DFT results

When Sr2MgS3 in P-3m1 is calculated with AM05, the calculated direct gap Eg,dir is 3.003 eV.
When Li3 S4 Ta1 in P-43m is calculated with HSE06 hybrid DFT, the calculated direct gap Eg,dir is 4.245 eV.
Experiment gives unstrained AgGaSe2 (I-42d) a band gap of 1.83 eV (direct). We ran evGW0@r2SCAN on chalcopyrite AgGaSe2 (uniaxial [110] strain of +2.4%) and found that its calculated direct gap Eg,dir is 1.381 eV.
We ran GGA-PBEsol on Pb4 Se2 Sn1 Te3 in R3m and found that its calculated direct gap Eg,dir is 0.297 eV.
When Hf1 O6 Zr2 in P-31m is calculated with HSE06 hybrid DFT, the calculated direct gap Eg,dir is 5.269 eV.
When Ga7 In1 S2 Se6 in P3m1 (uniaxial [11-20] strain of -1%) is calculated with r2SCAN+D3(BJ)-ATM, the calculated direct gap Eg,dir is 1.487 eV.
We ran HSE06 hybrid DFT on Ga2 In1 Lu1 N4 in P3m1 (keeping the ScInGa2N4 lattice) and found that its calculated direct gap Eg,dir is 2.089 eV.
We ran r2SCAN meta-GGA on Bi2 S2 Se1 in Immm and found that its calculated direct gap Eg,dir is 1.173 eV.
When alpha-GeTe in R3m is calculated with HSEsol, the calculated direct gap Eg,dir is 1.078 eV.
When Ge1 Na2 S3 Se1 Zn1 in Cm (keeping the Na2ZnSnSeS3 lattice) is calculated with HSE06 hybrid DFT, the calculated direct gap Eg,dir is 2.228 eV.
Experiment gives La2O3 (C-form, Ia-3) an optical gap of 5.6 eV (film, onset of strong absorption, UV absorption edge). When A-La2O3 is calculated with DSH, the calculated direct gap Eg,dir is 6.623 eV.
We ran GGA-PBEsol on Cd1 Se2 Te3 Zn4 in R3m and found that its calculated direct gap Eg,dir is 0.181 eV.
When Hf2 S3 Se3 Ti1 in P1 (under 4.5 GPa pressure) is calculated with HSE06+D3(BJ), the calculated direct gap Eg,dir is 1.171 eV.
When B2 N1 P1 in P-4m2 ((001)-plane biaxial strain: +2%, cell clamped out of plane) is calculated with HSE06 hybrid DFT, the calculated direct gap Eg,dir is 1.508 eV.
We ran r2SCAN meta-GGA on O6 Se2 Sn1 in P2_1/c ((100) plane strained biaxially by +1.2%) and found that its calculated direct gap Eg,dir is 4.238 eV.
Experimentally, unstrained WS2 (P63/mmc) has a smallest direct gap of 1.97 eV (spectroscopic ellipsometry). We ran GAM on 2H-WS2 in P6_3/mmc (uniaxial [11-20] strain of +3%) and found that its calculated direct gap Eg,dir is 1.623 eV.
We ran HISS+SOC on Au3 Bi2 Cs1 K2 in R-3m and found that its calculated direct gap Eg,dir is 1.298 eV.
We ran HISS on O4 Sn1 Zr1 in Cmmm (under 2 GPa pressure) and found that its calculated direct gap Eg,dir is 5.097 eV.
When RbNa2CuO2 in I4/mmm is calculated with GGA-PBEsol, the calculated direct gap Eg,dir is 2.084 eV.
When In1 O3 Y1 in Pnma (under 3 GPa pressure) is calculated with HSE06 hybrid DFT, the calculated direct gap Eg,dir is 4.437 eV.
We ran HSE06 hybrid DFT on Ag1 Cd2 Cu1 La2 P4 in Cm (keeping the Mg2La2CuAgP4 lattice) and found that its calculated direct gap Eg,dir is 0.857 eV.
When Mg1 S1 Se1 Sn1 in P-4m2 is calculated with HISS+SOC, the calculated direct gap Eg,dir is 0.880 eV.
When Ag1 S4 Sn2 Y1 in P2/m is calculated with DD-r2SCANH, the calculated direct gap Eg,dir is 1.431 eV.
We ran HSE06 hybrid DFT on Li2N3Br in P4/mbm and found that its calculated direct gap Eg,dir is 4.513 eV.
We ran DD-PBE0 on SiS2-type BeCl2 and found that its calculated direct gap Eg,dir is 9.777 eV.
When Al2 Be1 P4 Si1 in I-42m is calculated with HSE06 hybrid DFT, the calculated direct gap Eg,dir is 2.032 eV.
When LaYO3 in Imma is calculated with HSE06 hybrid DFT, the calculated direct gap Eg,dir is 5.272 eV.
We ran DFT-LDA on Al2 As5 B2 Ga1 in Imm2 and found that its calculated direct gap Eg,dir is 0.334 eV.
When Ag2 S4 W1 in I-42m (uniaxial [100] strain of +2%) is calculated with HSE06 hybrid DFT, the calculated direct gap Eg,dir is 2.490 eV.
When Al1 Ga2 In1 O6 in R-3 is calculated with DFT-LDA, the calculated direct gap Eg,dir is 3.026 eV.
We ran HSE06 hybrid DFT on Al1 As2 In5 Sb4 in P3m1 (keeping the Ga5AlAs2Sb4 lattice) and found that its calculated direct gap Eg,dir is 0.675 eV.
When Cd1 Pb4 Se2 Te3 in R3m is calculated with r2SCAN0, the calculated direct gap Eg,dir is 1.625 eV.